Calculated properties

Nb2Al2Pb3BaO12 in I4mm by r²SCAN (remark: doubtful) → average electron effective mass 0.45 m_0
SnZrHfS6, nanosheet, +1.2% biaxial strain in its plane by PBE → strain-induced change in total energy 2.709 meV/atom, average in-plane stress σ2D (+ tensile, − compressive) 0.957 N/m
Sn4C3Ge in P6_3mc by rev-vdW-DF2 → DOS within ~0.4 eV of EF 0.188 states/eV per atom
thallium gallium ditelluride in I4/mcm by HSE06@PBE → calculated smallest direct gap 0.921 eV
NbWS2Se2 in P-6m2, at 1 GPa by PBE+D3(BJ) → average volume per atom 19 Å³/atom
MgBa2Cl6 in P-3m1 by BLYP+D3(BJ) → harmonic average of the effective mass of holes over crystal directions 4.000 m_0
cubic barium zirconium oxide in Pm-3m by PBE → average volume per atom 15 Å³/atom; vs measured: volume 14.73 Å³/atom (diffraction)
Nb3WPd4Si4 in Pm by PBE (remark: doubtful: it includes the strain energy of another functional's geometry) → formation energy from the elements -0.6 eV per atom
Sn2Au5Ag in Pm by PBE → average volume per atom 20 Å³/atom
zinc monoselenide in P6_3/mmc by PBE → DOS within ~0.2 eV of EF 0.093 states/eV per atom, energy difference ΔE with respect to the zincblende phase 319.1 meV/atom
chalcopyrite MgSiP2 in I-42d by mBJ → average electron effective mass 0.39 m_0
delta-titanium(II) hydride in Fm-3m by r²SCAN → DOS within ~0.2 eV of EF 0.557 states/eV per atom, ⟨vF⟩ 1.970 10⁵ m/s